Computed values

formula & symmetry & system & method & remark & result & experiment \\
\hline
Cd$_2$Be$_2$SeTe$_3$ & P3m1 & - & SCAN+rVV10 & - & hole effective mass (harmonic mean over directions) 0.306 m0 & - \\
Ti$_6$RhCu & I4/mmm & - & WC & - & computed E$_g$ 0.00 eV & - \\
YbFCl & P4/nmm & - & Hartree-Fock & 4f levels left out & computed E$_g$ 15.00 eV & - \\
Al4CO4 & Cmc21 & - & WC & - & m$_e$* 0.38 m0 & - \\
Ba$_2$La$_2$O$_5$ & P4/mmm & - & HSE06 & - & computed E$_g$ 3.29 eV & - \\
SnGePb$_4$ & Cm & - & SCAN & - & atomic volume 36.7 Å³ per atom & - \\
YTiH$_6$ & Fm$\bar{3}$m & - & LDA & - & formation energy from the elements -0.14 eV atom⁻¹ & - \\
CoSeCl & C2/m & - & HSE06 & - & computed E$_g$ 2.15 eV & - \\
CrAl$_2$S$_4$ & P$\bar{1}$ & - & PBEsol & - & formation energy from the elements -0.91 eV atom⁻¹ & - \\
cubic perovskite SrTaO3 & Pm-3m & - & HSE06 & - & formation energy from the elements -2.91 eV atom⁻¹ & - \\
KHgN3O6 & R3 & - & PBEsol & doubtful & c-axis length 9.420 angstrom & - \\
NiPd2Co & I4/mmm & - & PBEsol & - & magnetization M 0.81 μB per atom & - \\
BaCaMnCoO$_5$ & I4/mmm & - & HSE06 & - & maximum local spin moment 3.491 Bohr magnetons & - \\
Zr$_3$Pt$_2$NiGe$_3$ & P3m1 & - & r2SCAN & - & m$_e$* 1.14 m0 & - \\
ZrSnS2Se2 & P3m1 & -2.4% biaxial strain in the (0001) plane & PET-MAD-S 1.6+D3(BJ) (machine-learned potential) & - & E$_{strain}$ 12.94 meV atom⁻¹; average of the two in-plane principal stresses (tension taken as positive) -3.705 GPa & - \\
C8H8N4O2 & P21/c & - & r²SCAN+D3(BJ) & - & computed E$_g$ 4.63 eV & - \\
Ga$_4$SSe$_5$ & C2/m & - & PET-OMAD-S (machine-learned potential) & - & formation energy from the elements -0.39 eV atom⁻¹ & - \\
Au$_3$Cu$_3$Sn$_2$ & Pmmm & - & PBEsol & - & atomic volume 16.2 Å³ per atom & - \\
HfTiS$_3$Se & Pm & (100) biaxial strain, ε = +1.5% & HSE06+D3 & - & lattice constant a 5.987 angstrom; b-axis lattice constant 3.591 angstrom; c-axis length 6.216 angstrom; density ρ 4.989 g/cm^3; mean NN distance 2.477 angstrom; distance from sulfur to the closest atom in its first coordination shell 2.449 angstrom & - \\
Zr$_3$Ru$_2$Pt & P4/mmm & (001) biaxial strain, ε = +1% & r²SCAN-L & - & atomic volume 18.1 Å³ per atom & - \\
magnesium oxide & P3m1 & in the ZnO lattice & r2SCAN & - & onset of the high-absorption region (α ≥ 10/μm) 4.981 eV; optical reflectivity at a wavelength of 589 nm 6.457 %; real refractive index (589 nm) 1.681; extinction coefficient at 589 nm 0.000; real refractive index (193 nm) 1.871; extinction coefficient at 193 nm 0.312 & unstrained MgO (Fm-3m): refractive index 1.74 (at 589 nm) \\
Co$_3$Ni$_4$ & I4/mmm & +1.6% [001] uniaxial strain & PBEsol & - & lattice constant a 2.425 angstrom; c-axis length 24.77 angstrom; density ρ 9.386 g/cm^3; mean NN distance 2.425 angstrom; distance from cobalt to the closest atom in its first coordination shell 2.425 angstrom; longest Co–X distance (X = first-shell neighbor) 2.459 angstrom & - \\
Pd$_8$Cu$_3$ & C2/m & - & EAM (force field) & - & G$_H$ 48.63 GPa; Young's modulus E in the Hill approximation 133.7 GPa; ν$_H$ 0.374; longitudinal sound velocity v$_l$ (polycrystalline) 4.651 km/s; speed of sound (shear waves, polycrystal) 2.084 km/s; Debye temperature derived from elastic moduli 290.1 K & - \\
HfZrMoO6 & Cm & - & PBEsol & - & formation energy from the elements -2.95 eV atom⁻¹ & - \\
lanthanum ferrite & R$\bar{3}$c & up-down-up-down spin configuration & PBEsol+SOC & doubtful & maximum local spin moment 1.796 Bohr magnetons & LaFeO3 (Pnma): ordered moment 4.65 μB (for Fe, 43 K, neutron powder diffraction) \\
Ga2TeS & R3m & -3% uniaxial strain along [1-100] & r²SCAN+D3(BJ) & doubtful & hole effective mass (harmonic mean over directions) 0.264 m0 & - \\
PtMoS$_4$ & C2/m & - & SCAN & doubtful: it includes the strain energy of another functional's geometry & formation energy from the elements -0.44 eV atom⁻¹ & - \\
Pb$_3$Ge$_3$S$_2$Se$_4$ & P$\bar{3}$m1 & - & HSE06 & - & formation energy from the elements -0.34 eV atom⁻¹ & - \\
Nb2Mn3Au & P63/mmc & - & HSE06 & - & formation energy from the elements 0.90 eV atom⁻¹ & - \\
YPtSiGe & Cm & - & r2SCAN & - & DOS near E$_F$ (about ±0.4 eV) 0.291 states/eV per atom; energy relative to the C2/m ordering 5.333 meV atom⁻¹ & - \\
Cd$_5$ZnSe$_4$Te$_2$ & P3m1 & - & PET-OMat-S+D3(BJ) (machine-learned potential) & - & lowest optical phonon frequency at Γ (imaginary shown as negative) 18.69 cm-1 & - \\
ZrTaSTe3 & P3m1 & +1.5% biaxial strain in the (0001) plane & SCAN+rVV10 & - & atomic volume 27.0 Å³ per atom & - \\